Calculated properties

- RbKO (Pnma): r2SCAN atomic volume 21 Å³ per atom
- MnU₄N₅ (No. 71): r2SCAN atomic volume 14 Å³ per atom
- Ta₂As (No. 62): r2SCAN atomic volume 17 Å³ per atom
- Na₅Cr₃O₈ (No. 5): r²SCAN+U atomic volume 10 Å³ per atom
- K₂Mn₅Sb₄ (No. 115): r2SCAN atomic volume 28 Å³ per atom
- Cs₂(BF₄)Cl (No. 140): r2SCAN atomic volume 23 Å³ per atom
- Ti₂MoB₂ (No. 127): r2SCAN atomic volume 11 Å³ per atom
- Ti2Fe5 (P6/mmm): PBE atomic volume 13 Å³ per atom
- α-Na₂Ti₃Cl₈: r²SCAN+U atomic volume 25 Å³ per atom; vs experiment: volume 24.20 Å³/atom (diffraction)
- CuTiS₂ (No. 164): r2SCAN atomic volume 15 Å³ per atom
- Ti₂CP (No. 194): r2SCAN atomic volume 13 Å³ per atom
- Ta4Re3Pt (Im-3m): PBE atomic volume 17 Å³ per atom
- scandium monosulfide (No. 194): r2SCAN atomic volume 18 Å³ per atom; vs experiment: ScS (Fm-3m): volume 17.23 Å³/atom (diffraction)
- CsMgFeSe₃ (No. 63): r²SCAN+rVV10 atomic volume 28 Å³ per atom
- AgAsCl (No. 164): r²SCAN+rVV10 atomic volume 24 Å³ per atom
- YbSbO₄ (No. 13): r2SCAN atomic volume 12 Å³ per atom